Simulation summary

Zn<sub>3</sub>CdHgSeTe<sub>4</sub> (No. 6)
functional: PET-OMat-S (machine-learned potential)
arithmetic mean of the Voigt and Reuss shear moduli: 17.87 GPa
Young's modulus (Voigt–Reuss–Hill average): 46.61 GPa
highest Γ-point phonon frequency of the simulation cell: 199.1 cm^-1
Cd<sub>4</sub>HgSeTe<sub>4</sub>–Zn<sub>4</sub>HgSeTe<sub>4</sub> mixing energy (R3m endmembers as reference): 11.66 meV/atom
Poisson's ratio (Hill): 0.304
polycrystalline longitudinal elastic wave velocity v<sub>l</sub>: 3.287 km/s

Ca<sub>2</sub>Zr<sub>3</sub>O<sub>8</sub> (No. 12)
functional: rigid-ion Morse (force field)
arithmetic mean of the Voigt and Reuss shear moduli: 43.27 GPa
Young's modulus (Voigt–Reuss–Hill average): 115.5 GPa
Poisson's ratio (Hill): 0.334
polycrystalline longitudinal elastic wave velocity v<sub>l</sub>: 6.433 km/s
shear sound speed (polycrystalline): 3.209 km/s
θ<sub>D</sub> from elastic constants: 438.1 K

HfZrO (P3m1)
functional: SevenNet-0 (machine-learned potential)
arithmetic mean of the Voigt and Reuss shear moduli: 54.00 GPa
Young's modulus (Voigt–Reuss–Hill average): 151.1 GPa
C<sub>11</sub>: 376.2 GPa
C<sub>12</sub>: 244.5 GPa
C<sub>13</sub>: 159.4 GPa
C<sub>33</sub>: 380.8 GPa

Ta<sub>3</sub>NbAs<sub>4</sub>Se<sub>4</sub> (No. 5)
functional: PET-OMat-S (machine-learned potential)
arithmetic mean of the Voigt and Reuss shear moduli: 59.97 GPa
Young's modulus (Voigt–Reuss–Hill average): 152.0 GPa
highest Γ-point phonon frequency of the simulation cell: 279.9 cm^-1
Poisson's ratio (Hill): 0.267
polycrystalline longitudinal elastic wave velocity v<sub>l</sub>: 4.556 km/s
shear sound speed (polycrystalline): 2.569 km/s

YZrZn<sub>2</sub> (No. 225)
functional: PET-MAD-S 1.6 (machine-learned potential)
arithmetic mean of the Voigt and Reuss shear moduli: 20.89 GPa
Young's modulus (Voigt–Reuss–Hill average): 57.34 GPa
C<sub>11</sub>: 88.29 GPa
C<sub>12</sub>: 68.45 GPa
C<sub>44</sub>: 34.21 GPa
Poisson's ratio (Hill): 0.373

Ta<sub>3</sub>Pd (No. 65)
functional: EAM (force field)
remark: doubtful: it relaxed to a cell whose proportions differ from the given one's by over 8%
arithmetic mean of the Voigt and Reuss shear moduli: 53.15 GPa
Young's modulus (Voigt–Reuss–Hill average): 144.9 GPa
Poisson's ratio (Hill): 0.363
polycrystalline longitudinal elastic wave velocity v<sub>l</sub>: 4.018 km/s
shear sound speed (polycrystalline): 1.865 km/s
θ<sub>D</sub> from elastic constants: 240.2 K

9R-BaGeO<sub>3</sub>
functional: rigid-ion Morse (force field)
arithmetic mean of the Voigt and Reuss shear moduli: 69.33 GPa
Young's modulus (Voigt–Reuss–Hill average): 176.9 GPa
C<sub>11</sub>: 219.6 GPa
C<sub>12</sub>: 89.46 GPa
C<sub>13</sub>: 57.25 GPa
C<sub>33</sub>: 350.6 GPa

Ta<sub>6</sub>Mo<sub>3</sub>W<sub>2</sub>Co (No. 71)
functional: PET-OMat-S (machine-learned potential)
arithmetic mean of the Voigt and Reuss shear moduli: 79.34 GPa
Young's modulus (Voigt–Reuss–Hill average): 212.8 GPa
highest Γ-point phonon frequency of the simulation cell: 229.2 cm^-1
Ta<sub>6</sub>Mo<sub>5</sub>Co–Ta<sub>6</sub>W<sub>5</sub>Co mixing energy (Immm endmembers as reference): 4.633 meV/atom
Poisson's ratio (Hill): 0.341
polycrystalline longitudinal elastic wave velocity v<sub>l</sub>: 4.677 km/s

SrPbZr<sub>3</sub>O<sub>8</sub> (No. 8)
functional: HSE06
arithmetic mean of the Voigt and Reuss shear moduli: 43.05 GPa
Young's modulus (Voigt–Reuss–Hill average): 112.9 GPa
Sr<sub>2</sub>Zr<sub>3</sub>O<sub>8</sub>–Pb<sub>2</sub>Zr<sub>3</sub>O<sub>8</sub> mixing energy (C2/m endmembers as reference): 1.725 meV/atom
Poisson's ratio (Hill): 0.312
polycrystalline longitudinal elastic wave velocity v<sub>l</sub>: 5.254 km/s
shear sound speed (polycrystalline): 2.748 km/s

Pd<sub>3</sub>Ni<sub>3</sub>Ge<sub>2</sub>Si (No. 189)
functional: SevenNet-0 (machine-learned potential)
remark: doubtful: it relaxed to a cell whose proportions differ from the given one's by over 8%
arithmetic mean of the Voigt and Reuss shear moduli: 40.90 GPa
Young's modulus (Voigt–Reuss–Hill average): 113.5 GPa
C<sub>11</sub>: 218.4 GPa
C<sub>12</sub>: 138.8 GPa
C<sub>13</sub>: 145.1 GPa
C<sub>33</sub>: 209.6 GPa

Hg2Zn3Se4Te (R3m)
functional: MACE-MPA-0+D3(BJ) (machine-learned potential)
arithmetic mean of the Voigt and Reuss shear moduli: 15.34 GPa
Young's modulus (Voigt–Reuss–Hill average): 41.91 GPa
C<sub>11</sub>: 76.78 GPa
C<sub>12</sub>: 39.37 GPa
C<sub>13</sub>: 35.62 GPa
C<sub>33</sub>: 96.03 GPa

CdHgZn<sub>2</sub>Te<sub>3</sub>Se (No. 6)
functional: Stillinger-Weber (force field)
arithmetic mean of the Voigt and Reuss shear moduli: 21.48 GPa
Young's modulus (Voigt–Reuss–Hill average): 56.63 GPa
highest Γ-point phonon frequency of the simulation cell: 289.6 cm^-1
CdHgZn<sub>2</sub>Te<sub>4</sub>–CdHgZn<sub>2</sub>Se<sub>4</sub> mixing energy (Pm endmembers as reference): -8.538 meV/atom
Poisson's ratio (Hill): 0.318
polycrystalline longitudinal elastic wave velocity v<sub>l</sub>: 3.555 km/s

SrLaCuSe<sub>3</sub> (No. 11)
functional: PET-OMAD-S (machine-learned potential)
arithmetic mean of the Voigt and Reuss shear moduli: 20.37 GPa
Young's modulus (Voigt–Reuss–Hill average): 52.96 GPa
Poisson's ratio (Hill): 0.300
polycrystalline longitudinal elastic wave velocity v<sub>l</sub>: 3.614 km/s
shear sound speed (polycrystalline): 1.932 km/s
θ<sub>D</sub> from elastic constants: 214.9 K

Sn<sub>3</sub>Ge<sub>2</sub> (No. 74)
functional: GFN1-xTB (tight binding)
arithmetic mean of the Voigt and Reuss shear moduli: 17.81 GPa
Young's modulus (Voigt–Reuss–Hill average): 48.89 GPa
highest Γ-point phonon frequency of the simulation cell: 220.4 cm^-1
Poisson's ratio (Hill): 0.372
Vickers hardness H<sub>V</sub> from an empirical formula: 2.690 GPa
polycrystalline longitudinal elastic wave velocity v<sub>l</sub>: 3.935 km/s

ZnGaNS (No. 26)
functional: SevenNet-l3i5 (machine-learned potential)
arithmetic mean of the Voigt and Reuss shear moduli: 45.23 GPa
Young's modulus (Voigt–Reuss–Hill average): 118.2 GPa
Poisson's ratio (Hill): 0.306
polycrystalline longitudinal elastic wave velocity v<sub>l</sub>: 5.777 km/s
shear sound speed (polycrystalline): 3.054 km/s
θ<sub>D</sub> from elastic constants: 407.6 K

MgZn<sub>3</sub>SeTe<sub>3</sub> (No. 25)
functional: MACE-MPA-0 (machine-learned potential)
arithmetic mean of the Voigt and Reuss shear moduli: 19.05 GPa
Young's modulus (Voigt–Reuss–Hill average): 50.07 GPa
Poisson's ratio (Hill): 0.314
polycrystalline longitudinal elastic wave velocity v<sub>l</sub>: 3.807 km/s
shear sound speed (polycrystalline): 1.983 km/s
θ<sub>D</sub> from elastic constants: 214.5 K

Ti<sub>3</sub>Ir<sub>2</sub>NiGa<sub>2</sub>Si (No. 38)
functional: MACE-MPA-0 (machine-learned potential)
arithmetic mean of the Voigt and Reuss shear moduli: 66.72 GPa
Young's modulus (Voigt–Reuss–Hill average): 173.9 GPa
highest Γ-point phonon frequency of the simulation cell: 306.6 cm^-1
Ti<sub>3</sub>Ir<sub>2</sub>NiGa<sub>3</sub>–Ti<sub>3</sub>Ir<sub>2</sub>NiSi<sub>3</sub> mixing energy (P-62m endmembers as reference): -1.214 meV/atom
Poisson's ratio (Hill): 0.303
polycrystalline longitudinal elastic wave velocity v<sub>l</sub>: 4.953 km/s

CoPt<sub>4</sub>Ni (No. 123)
functional: PET-OMat-S (machine-learned potential)
arithmetic mean of the Voigt and Reuss shear moduli: 83.56 GPa
Young's modulus (Voigt–Reuss–Hill average): 221.0 GPa
C<sub>11</sub>: 367.1 GPa
C<sub>12</sub>: 118.1 GPa
C<sub>13</sub>: 161.2 GPa
C<sub>33</sub>: 263.4 GPa

Zr<sub>7</sub>TaC<sub>4</sub>N<sub>4</sub> (No. 6)
functional: MACE-MPA-0 (machine-learned potential)
arithmetic mean of the Voigt and Reuss shear moduli: 138.8 GPa
Young's modulus (Voigt–Reuss–Hill average): 348.4 GPa
Poisson's ratio (Hill): 0.255

CaAgCu<sub>2</sub>Ni<sub>2</sub> (No. 44)
functional: SevenNet-0 (machine-learned potential)
arithmetic mean of the Voigt and Reuss shear moduli: 37.05 GPa
Young's modulus (Voigt–Reuss–Hill average): 98.88 GPa
CaAgCu<sub>4</sub>–CaAgNi<sub>4</sub> mixing energy (F-43m endmembers as reference): -4.332 meV/atom
Poisson's ratio (Hill): 0.335
polycrystalline longitudinal elastic wave velocity v<sub>l</sub>: 4.503 km/s
shear sound speed (polycrystalline): 2.245 km/s

Ni<sub>3</sub>PtSi<sub>8</sub> (No. 221)
functional: MACE-MPA-0 (machine-learned potential)
arithmetic mean of the Voigt and Reuss shear moduli: 35.71 GPa
Young's modulus (Voigt–Reuss–Hill average): 99.01 GPa
highest Γ-point phonon frequency of the simulation cell: 330.7 cm^-1
NiSi<sub>2</sub>–PtSi<sub>2</sub> mixing energy (Fm-3m endmembers as reference): 12.07 meV/atom
Poisson's ratio (Hill): 0.387
polycrystalline longitudinal elastic wave velocity v<sub>l</sub>: 5.771 km/s

Zn₆Hg₄SeSTe₈ (Cm)
functional: PET-MAD-S 1.6 (machine-learned potential)
arithmetic mean of the Voigt and Reuss shear moduli: 18.78 GPa
Young's modulus (Voigt–Reuss–Hill average): 49.53 GPa
highest Γ-point phonon frequency of the simulation cell: 287.4 cm^-1
Hg<sub>2</sub>Zn<sub>3</sub>SeTe<sub>4</sub>–Hg<sub>2</sub>Zn<sub>3</sub>STe<sub>4</sub> mixing energy (R3m endmembers as reference): -0.308 meV/atom
Poisson's ratio (Hill): 0.319
polycrystalline longitudinal elastic wave velocity v<sub>l</sub>: 3.291 km/s

Al<sub>3</sub>GaSe<sub>4</sub>TeS (No. 6)
functional: PET-OMat-S+D3(BJ) (machine-learned potential)
arithmetic mean of the Voigt and Reuss shear moduli: 19.17 GPa
Young's modulus (Voigt–Reuss–Hill average): 46.64 GPa
highest Γ-point phonon frequency of the simulation cell: 466.9 cm^-1
Ga<sub>4</sub>Se<sub>4</sub>TeS–Al<sub>4</sub>Se<sub>4</sub>TeS mixing energy (Pmm2 endmembers as reference): 0.670 meV/atom
Poisson's ratio (Hill): 0.217
polycrystalline longitudinal elastic wave velocity v<sub>l</sub>: 3.720 km/s

Zr3TiNi8 (Immm)
functional: PET-OMat-S (machine-learned potential)
arithmetic mean of the Voigt and Reuss shear moduli: 39.09 GPa
Young's modulus (Voigt–Reuss–Hill average): 107.9 GPa
highest Γ-point phonon frequency of the simulation cell: 247.9 cm^-1
Poisson's ratio (Hill): 0.380
polycrystalline longitudinal elastic wave velocity v<sub>l</sub>: 5.068 km/s
shear sound speed (polycrystalline): 2.233 km/s

Sr<sub>2</sub>SeI<sub>2</sub> (No. 12)
functional: rev-vdW-DF2
arithmetic mean of the Voigt and Reuss shear moduli: 9.76 GPa
Young's modulus (Voigt–Reuss–Hill average): 24.77 GPa
Poisson's ratio (Hill): 0.270

NbW<sub>2</sub>Ta (No. 71)
functional: PET-OMat-S (machine-learned potential)
arithmetic mean of the Voigt and Reuss shear moduli: 66.88 GPa
Young's modulus (Voigt–Reuss–Hill average): 183.2 GPa
Poisson's ratio (Hill): 0.369
polycrystalline longitudinal elastic wave velocity v<sub>l</sub>: 4.547 km/s
shear sound speed (polycrystalline): 2.071 km/s
θ<sub>D</sub> from elastic constants: 269.9 K

MnFeAs (No. 216)
functional: PET-OMat-S (machine-learned potential)
arithmetic mean of the Voigt and Reuss shear moduli: 64.05 GPa
Young's modulus (Voigt–Reuss–Hill average): 171.3 GPa
C<sub>11</sub>: 250.7 GPa
C<sub>12</sub>: 137.3 GPa
C<sub>44</sub>: 69.51 GPa
Poisson's ratio (Hill): 0.337

Al<sub>2</sub>InGaTeSeS<sub>2</sub> (No. 6)
functional: r2SCAN
arithmetic mean of the Voigt and Reuss shear moduli: 13.88 GPa
Young's modulus (Voigt–Reuss–Hill average): 36.61 GPa
highest Γ-point phonon frequency of the simulation cell: 408.5 cm^-1
Poisson's ratio (Hill): 0.319
polycrystalline longitudinal elastic wave velocity v<sub>l</sub>: 3.692 km/s
shear sound speed (polycrystalline): 1.904 km/s

InP
functional: LDA
arithmetic mean of the Voigt and Reuss shear moduli: 34.04 GPa
Young's modulus (Voigt–Reuss–Hill average): 88.07 GPa
C<sub>11</sub>: 100.8 GPa
C<sub>12</sub>: 56.30 GPa
C<sub>44</sub>: 45.24 GPa
Poisson's ratio (Hill): 0.294
experimental value: shear modulus 33 GPa, Young's modulus 89 GPa, C11 102.2 GPa (zinc blende, 300 K), C12 58 GPa (cubic, single crystal, 298 K), C44 45.5 GPa, Poisson's ratio 0.292 (isotropic average of measured elastic constants)

In<sub>4</sub>GaTe<sub>4</sub>Se (No. 44)
functional: PET-OMAD-S (machine-learned potential)
arithmetic mean of the Voigt and Reuss shear moduli: 17.54 GPa
Young's modulus (Voigt–Reuss–Hill average): 46.75 GPa
Poisson's ratio (Hill): 0.332
polycrystalline longitudinal elastic wave velocity v<sub>l</sub>: 3.203 km/s
shear sound speed (polycrystalline): 1.605 km/s
θ<sub>D</sub> from elastic constants: 178.1 K

TiCoNiZn (No. 216)
functional: SevenNet-l3i5 (machine-learned potential)
arithmetic mean of the Voigt and Reuss shear moduli: 22.60 GPa
Young's modulus (Voigt–Reuss–Hill average): 64.94 GPa
C<sub>11</sub>: 181.4 GPa
C<sub>12</sub>: 165.4 GPa
C<sub>44</sub>: 43.81 GPa
Poisson's ratio (Hill): 0.437

Cs3KAu4 (Im-3m)
functional: AM05
arithmetic mean of the Voigt and Reuss shear moduli: 8.33 GPa
Young's modulus (Voigt–Reuss–Hill average): 20.23 GPa
highest Γ-point phonon frequency of the simulation cell: 91.83 cm^-1
CsAu–KAu mixing energy (Pm-3m endmembers as reference): 16.47 meV/atom
Poisson's ratio (Hill): 0.215
polycrystalline longitudinal elastic wave velocity v<sub>l</sub>: 1.800 km/s